Calculated properties

When ScAsO4 (scandium arsenate) (space group P21/c, no. 14) is calculated with r²SCAN (remark: without LO-TO splitting), the highest zone-center phonon is 799 cm⁻¹. We ran GGA-PBEsol on RuPd2NiGe2 (space group P-4m2) (remark: without LO-TO splitting) and found that its highest zone-center phonon is 286 cm⁻¹. We ran rVV10 on HfZrPtSe6 (space group P3m1, no. 156) (biaxially strained by -0.5% in the (0001) plane) (remark: without LO-TO splitting) and found that its highest zone-center phonon is 249 cm⁻¹. We ran r²SCAN on CdSiBr6 (space group R-3) (remark: without LO-TO splitting) and found that its highest zone-center phonon is 297 cm⁻¹. We ran HSE06 on ZrInAl2 (space group I-4m2, no. 119) (remark: without LO-TO splitting) and found that its highest zone-center phonon is 312 cm⁻¹. When SrOBr (space group C2/m, no. 12) (external pressure of 6 GPa) is calculated with PET-MAD-S 1.6+D3(BJ) (machine-learned potential) (remark: without LO-TO splitting), the highest zone-center phonon is 871 cm⁻¹. When VNi (space group P21/m) is calculated with GGA-PBEsol (remark: without LO-TO splitting), the highest zone-center phonon is 305 cm⁻¹. We ran HSE06 on Ca2MgN2 (space group C2/m, no. 12) (biaxially strained by -1% in the (001) plane) (remark: without LO-TO splitting) and found that its highest zone-center phonon is 578 cm⁻¹. We ran GGA-PBEsol on MnZnSi (space group I4/mmm, no. 139) (remark: without LO-TO splitting) and found that its highest zone-center phonon is 449 cm⁻¹. We ran vdW-DF on Rh3In (space group Pm-3m) (remark: without LO-TO splitting) and found that its highest zone-center phonon is 200 cm⁻¹. We ran GGA-PBEsol on RbLiCdF6 (space group P312, no. 149) (remark: without LO-TO splitting) and found that its highest zone-center phonon is 439 cm⁻¹. Experiment gives unstrained SiS2 (bulk chain structure of edge-sharing tetrahedra, Ibam) a highest zone-centre phonon of 630 cm⁻¹ (Raman). We ran PET-OMAD-S (machine-learned potential) on SiS2 (silicon disulfide) (space group Pna21, no. 33) (biaxially strained by +1.5% in the (001) plane) (remark: without LO-TO splitting) and found that its highest zone-center phonon is 558 cm⁻¹. When full-Heusler CrCo2In is calculated with r²SCAN (remark: without LO-TO splitting), the highest zone-center phonon is 245 cm⁻¹. We ran GFN1-xTB (tight binding) on InAl4P3As2 (space group R3m) (at 1.5 GPa) (remark: without LO-TO splitting) and found that its highest zone-center phonon is 448 cm⁻¹. When full-Heusler LiRh2Si is calculated with MACE-MPA-0 (machine-learned potential) (remark: without LO-TO splitting), the highest zone-center phonon is 450 cm⁻¹. We ran GGA-PBEsol on L12 TiPt3 (space group Pm-3m, no. 221) (external pressure of 8 GPa) (remark: without LO-TO splitting) and found that its highest zone-center phonon is 196 cm⁻¹. We ran GGA-PBEsol on AuAlS2 (space group P42/m, no. 84) (remark: without LO-TO splitting) and found that its highest zone-center phonon is 495 cm⁻¹. We ran GGA-PBEsol on Sc3CoAl3Si2 (space group P-62m) (remark: without LO-TO splitting) and found that its highest zone-center phonon is 389 cm⁻¹. We ran r²SCAN on Ba2HgO2Br2 (space group C2/m, no. 12) (+2.4% axial strain along [001] at fixed cross-section) (remark: without LO-TO splitting) and found that its highest zone-center phonon is 579 cm⁻¹. When Zr2Nb2CN (space group P3m1) is calculated with PET-MAD-S 1.6 (machine-learned potential) (remark: without LO-TO splitting), the highest zone-center phonon is 567 cm⁻¹. We ran SG4 on MgYScIn (space group F-43m, no. 216) (remark: without LO-TO splitting) and found that its highest zone-center phonon is 238 cm⁻¹. When CuSn2 (space group Pnnm, no. 58) is calculated with GGA-PBEsol (remark: without LO-TO splitting), the highest zone-center phonon is 215 cm⁻¹. When TiRuIr6 (space group P4/mmm, no. 123) is calculated with GGA-PBEsol (remark: without LO-TO splitting), the highest zone-center phonon is 253 cm⁻¹. When Ta3Be2 (space group P4/mbm) is calculated with GGA-PBEsol (remark: without LO-TO splitting), the highest zone-center phonon is 676 cm⁻¹. We ran MACE-MPA-0 (machine-learned potential) on Bi3InO (space group Pm-3m, no. 221) (remark: without LO-TO splitting) and found that its highest zone-center phonon is 108 cm⁻¹. When ScIn3Te6 (space group R3, no. 146) is calculated with GGA-PBEsol (remark: without LO-TO splitting), the highest zone-center phonon is 206 cm⁻¹. We ran r²SCAN on δ-Pd2Al3 (remark: without LO-TO splitting) and found that its highest zone-center phonon is 338 cm⁻¹. When TlSbF6 (thallium hexafluoroantimonate) (space group C2/m, no. 12) is calculated with GGA-PBEsol (remark: without LO-TO splitting), the highest zone-center phonon is 598 cm⁻¹. When Mg2C3 (magnesium sesquicarbide) (space group C2/m, no. 12) (uniaxial strain ε = +1.2% along [001]) is calculated with HSE06 (remark: without LO-TO splitting), the highest zone-center phonon is 1744 cm⁻¹. We ran HSE06 on In2Mg (space group I4/mcm, no. 140) (remark: without LO-TO splitting) and found that its highest zone-center phonon is 289 cm⁻¹. We ran GGA-PBEsol on Ge2Sn7C (space group R3m, no. 160) (remark: without LO-TO splitting) and found that its highest zone-center phonon is 515 cm⁻¹. We ran optB88-vdW on fluorite-type PtSn2 (space group Fm-3m) (+2.4% biaxial strain in the (110) plane) (remark: without LO-TO splitting) and found that its highest zone-center phonon is 130 cm⁻¹.